When tetragonal MoTa₂ in P4/nmm is calculated with PET-OMat-S (machine-learned potential), the elastic constant C44 is 54.37 GPa, the Poisson's ratio (Hill average) is 0.374, the longitudinal speed of sound in a polycrystal is 4.402 km/s, the transverse speed of sound in a polycrystal is 1.974 km/s and the elastic Debye temperature is 256.1 K.

When cubic AgCuScSn in F4̄3m is calculated with HSE06 hybrid DFT, the lowest optical phonon at the zone centre (negative if imaginary) is 106.3 cm⁻¹.

When trigonal CaI₆RhTl in P312 is calculated with DFT (PBEsol), the volume is 38.8 Å³ per atom.

We ran HSE06 hybrid DFT on tetragonal As₂CdCs₂Mg in P4̄m2 and found that its lattice constant a is 4.643 Å, its lattice constant c is 8.881 Å, its density is 4.790 g/cm³, its mean distance to the nearest neighbour is 3.063 Å and its mean distance from As to its 4 nearest neighbours is 2.778 Å.

When tetragonal CuGeTi in I4/mmm is calculated with r2SCAN meta-GGA, the volume is 14.5 Å³ per atom.

When monoclinic As₂BaHfO₈ in C2/m is calculated with DFT (PBEsol) (remark: without LO-TO splitting), the highest zone-center phonon frequency is 931 cm⁻¹.

We ran DFT-LDA on rhombohedral BrCaPSr in R3m (remark: doubtful: it includes the strain energy of another functional's geometry) and found that its formation energy is -1.72 eV per atom.

We ran r2SCAN meta-GGA on Heusler AlCo₂Ti and found that its volume is 12.2 Å³ per atom.

We ran PBEsol+SOC on orthorhombic IrMnNiTa in Pmmm and found that its net magnetic moment is 0.62 μB per atom.

We ran PBEsol+DMFT on rhombohedral F₆NiPt in R3̄ ((101̄0) plane strained biaxially by +1.5%) and found that its largest lasting moment of a d shell in the paramagnet is 1.918 μB and its largest instantaneous moment of a d shell is 1.942 μB.

We ran SCAN on tetragonal AlH₅K₂ in P4/mmm and found that its volume is 15.2 Å³ per atom.

When BaNi3Zn2 in P6/mmm is calculated with HSE06 hybrid DFT, the density of states within about 0.2 eV of the Fermi level is 0.336 states/eV per atom.

We ran HSE06 hybrid DFT on tetragonal Cu₂RhTa in I4/mmm and found that its density of states within about 0.2 eV of the Fermi level is 0.487 states/eV per atom and its mean Fermi velocity is 4.621 10⁵ m/s.

We ran r2SCAN meta-GGA on orthorhombic Cd₇S₃Te₄ in Imm2 and found that its theoretical band gap is 0.64 eV.

When monoclinic LuO₄Sb in C2/c is calculated with DFT (PBEsol), the volume is 11.9 Å³ per atom.

We ran r²SCAN-L on heazlewoodite (Ni₃S₂) and found that its volume is 13.4 Å³ per atom. When it is measured, the volume is 13.50 Å³/atom (diffraction).

We ran HSE06 hybrid DFT on tetragonal Mg₂Se₄Si in I4̄2m and found that its bulk modulus is 31 GPa.

We ran RS-DDH on rhombohedral AlInO₆SnSr in R3 ((112̄0) plane strained biaxially by +2%) and found that its theoretical band gap is 5.55 eV.

When V2Al3 in C2/m is calculated with SevenNet-l3i5 (machine-learned potential) (remark: doubtful: it relaxed to a cell whose proportions differ from the given one's by over 8%), the bulk modulus is 123 GPa.

We ran GFN1-xTB (tight binding) on monoclinic MoNbS₄ in Pm and found that its density of states within about 0.4 eV of the Fermi level is 0.642 states/eV per atom and its highest zone-centre vibration of the computed cell is 378.1 cm⁻¹.

We ran PET-OMAD-S (machine-learned potential) on tetragonal TaTe₄ in P4/mcc and found that its bulk modulus is 34 GPa.

When rhombohedral AgClCs₂ in R3m is calculated with r2SCAN meta-GGA (remark: without LO-TO splitting), the highest zone-center phonon frequency is 110 cm⁻¹.

We ran optB88-vdW on shandite-type In₂Ni₃Se₂ ((112̄0) plane strained biaxially by -2.25%) and found that its density of states within about 0.2 eV of the Fermi level is 0.524 states/eV per atom.

When rhombohedral ClIN₂Sr₄ in R3̄m is calculated with DFT (PBEsol), the volume is 24.3 Å³ per atom.